Computed values

Task: estimate the WC result for Y2AlN3 (space group C2/m).
Answer: calculated lowest direct band-gap energy E_dir 0.525 eV

Q: What does PBEsol give for MnFe2 (space group Fmmm) (-3% biaxial strain in the (001) plane)?
A: The V/N is 10.3 Å3/atom.

Task: estimate the RPBE result for TiSiC2 (space group P63mc) (remark: doubtful: it includes the strain energy of another functional's geometry).
Answer: E_f -0.13 eV atom⁻¹

Q: What does PBE give for Pb2ZrTiO6 (space group R3m) (remark: doubtful)?
A: The minimum nearest-neighbour distance for Pb is 2.472 Å.

Experimentally, unstrained AlCu (C2/m) has a volume of 14.03 Å³/atom (diffraction).
Q: What does PBE give for AlCu (space group P-1) (under uniaxial strain of +1% in the [001] direction)?
A: The V/N is 14.2 Å3/atom.

Task: estimate the PW91+SOC result for Mo (space group Im-3m) (at 1.5 GPa).
Answer: density of states within about 0.2 eV of the Fermi energy 0.623 states/eV per atom and Fermi velocity averaged over the Fermi surface 7.904 10⁵ m/s

Task: estimate the LDA result for WMoP2I2 (space group Pmc21) (at 2 GPa).
Answer: calculated band gap 0.00 eV

Task: estimate the PBE+D3(BJ) result for Cs2Te3 (space group Cmc21) ([100]–[010] shear strain: +0.75%).
Answer: effective mass of electrons 0.45 m_e

Q: What does PBEsol give for Cu2GaAlO4 (space group P-3m1) (under uniaxial strain of -1% in the [0001] direction) (remark: doubtful)?
A: The directional harmonic mean hole mass ⟨1/m_h*⟩⁻¹ is 3.652 m_e.

Experiment gives unstrained PbBr2 (Pnma) a density of 6.66 g/cm³ (298 K).
Task: estimate the PBEsol result for PbBr2 (space group P42/mnm) ((001) biaxial strain, ε = -0.5%).
Answer: a-axis length 7.015 Å, lattice parameter c 4.545 Å, calculated density 5.450 g/cm³, avg. NN distance r_NN 2.992 Å, minimum first-shell coordination distance d_min of Br 2.992 Å and longest Br–neighbour distance in the first coordination sphere 3.006 Å

Q: What does PBE give for Hf6NiSb2 (space group P-62m) ((0001) biaxial strain, ε_∥ = +1%, ε_⊥ = 0)?
A: The calculated band gap is 0.00 eV.

Task: estimate the SCAN result for cubic PbTiO3 (space group Pm-3m).
Answer: directional harmonic mean hole mass ⟨1/m_h*⟩⁻¹ 0.441 m_e

Q: What does MACE-MPA-0 (machine-learned potential) give for Pb3HfTi2O9 (space group Pmm2) (remark: without LO-TO splitting)?
A: The ω_max(Γ) is 720 cm^-1.

Task: estimate the r²SCAN result for Ta2SiC (space group P4/mmm).
Answer: B_0 223 GPa

Q: What does PBE give for IrCu (space group Cmmm)?
A: The V/N is 13.7 Å3/atom.

Task: estimate the PBE+D3(BJ) result for HfNbPtSe6 (space group P3m1).
Answer: calculated density 7.895 g/cm³, avg. NN distance r_NN 2.594 Å, a-axis length 3.633 Å, lattice parameter c 17.30 Å and Nb-site bond length averaged over the 6 nearest neighbours 2.634 Å

Q: What does PBE give for Ga5AlN3Sb3 (space group Pm) ((010) biaxial strain, ε = +2%) (remark: doubtful)?
A: The density of states within about 0.4 eV of the Fermi energy is 0.148 states/eV per atom.

Task: estimate the PBE+D3(BJ) result for AgAlTe2 (space group Amm2).
Answer: E_f -0.09 eV atom⁻¹

Measurements on unstrained Sb2SeTe2 (rhombohedral tetradymite-type, R-3m) find a highest zone-centre phonon of 168 cm⁻¹ (300 K, polarised micro-Raman).
Q: What does PBE+D3(BJ) give for tetradymite-type Sb2SeTe2 (space group R-3m) (+0.75% uniaxial strain along [11-20]) (remark: without LO-TO splitting)?
A: The ω_max(Γ) is 178 cm^-1.

Q: What does rev-vdW-DF2 give for TaMoTe4 (space group P-6m2)?
A: The V/N is 26.1 Å3/atom.

Q: What does PBEsol give for CuBi (space group P63/mmc) (ε = +3.6% along [1-100], all other strain components zero)?
A: The density of states within about 0.2 eV of the Fermi energy is 0.417 states/eV per atom, the Fermi velocity averaged over the Fermi surface is 8.476 10⁵ m/s, the strain energy is 8.935 meV/atom and the tension-positive uniaxial stress is 3.962 GPa.

Experimentally, Si (Fd-3m) has a highest zone-centre phonon of 523 cm⁻¹ (298 K, Raman scattering).
Q: What does PBE give for Si (space group P43212) (remark: without LO-TO splitting)?
A: The ω_max(Γ) is 494 cm^-1.

Task: estimate the LAK result for Pb6SnS7 (space group R-3m).
Answer: calculated lowest direct band-gap energy E_dir 0.898 eV

Task: estimate the WC result for zincblende SnGe.
Answer: isotropic shear modulus μ (Hill approximation) 30.34 GPa, Hill Young's modulus E_H 76.22 GPa, relative energy E_rel (reference: P3m1 structure) -53.08 meV/atom, Poisson's ratio (Hill) 0.256, Vickers hardness (empirical model) 4.582 GPa and polycrystalline longitudinal elastic wave velocity v_l 4.125 km/s

Q: What does MACE-MPA-0 (machine-learned potential) give for HfTi5N6 (space group P-1)?
A: The minimum optical phonon frequency ω_min at the Γ point (imaginary modes negative) is 128.4 cm^-1.

Task: estimate the PET-OMat-S (machine-learned potential) result for Zn3S2Se (space group P3m1) (+2% biaxial strain in the (0001) plane).
Answer: V/N 21.9 Å3/atom

Q: What does PBE give for SmMn6Sn4Ge2 (space group P6/mmm)?
A: The E_f is -0.20 eV atom⁻¹.

Q: What does HSEsol give for ScSi2TaO8 (space group I-4m2)?
A: The calculated lowest direct band-gap energy E_dir is 5.732 eV.

Q: What does TPSS give for KC (space group Immm) (remark: doubtful: it includes the strain energy of another functional's geometry)?
A: The relative energy E_rel (reference: I41/acd structure) is 1.740 meV/atom.

Task: estimate the WC result for HfV (space group P-6m2).
Answer: V/N 18.0 Å3/atom

Task: estimate the WC result for Cd4SnSe5 (space group I4/mmm) (constrained to the Pb4SnSe5 lattice).
Answer: calculated band gap 0.00 eV

Q: What does r²SCAN give for TaTi3Si4 (space group Pmmm) (+3% biaxial strain in the (001) plane)?
A: The calculated band gap is 0.00 eV.